Simulation summary

scalar-relativistic PBE0 predicts that an isolated pair of neutral P and Mo atoms (lowest electronic state found, head-on collision, by centre-of-mass energy) (remark: not checked against measurements) has a classical turning point at 1 eV of 1.683 angstrom, a classical turning point at 3 eV of 1.619 angstrom, a classical turning point at 10 eV of 1.474 angstrom, a classical turning point at 30 eV of 1.276 angstrom, a classical turning point at 100 eV of 1.016 angstrom and a classical turning point at 300 eV of 0.773 angstrom.
DFT-r2SCAN predicts that pyrite-type NiAs2 (space group Pa-3, No. 205) has a unit-cell parameter a of 5.750 angstrom. Measurements on it find a = 5.77 Å (diffraction).
PBEsol ΔSCF on r²SCAN+rVV10 geometries gives a Cl atom (bonded to 3 Co of the surface) of the adsorbed product of the step HfCl4 → HfCl3* + Cl* on bare Co(0001) surface (adsorbed at a surface density of 1.19 × 10¹⁴ per cm²) (remark: its lab check passed, but had no case like this; the product may have lower forms) a Cl 2p3/2 BE (vs. EF, one-point calibration to experiment) of 198.70 eV.
DFT-r2SCAN predicts that a Zn atom (with a share of the trapped electrons; neighbours O at 1.98, 2.12 and 2.14 Å; nearest metal Zn at 2.57 Å; 1.67 Å from the defect) at an O vacancy (charge 0; the missing O was bonded to 1 In and 2 Zn; nearest metals Zn at 1.7 Å, Zn at 1.7 Å, In at 2.5 Å, Ga at 3.6 Å and Zn at 3.6 Å) in a-InGaZnO4 obtained at a quenching rate of 270 K ps⁻¹ (remark: such values missed their lab check; a learned potential made the glass) has a QCC C_Q for Zn-67 of -22.1 MHz and a quadrupolar asymmetry parameter ηQ of 0.27.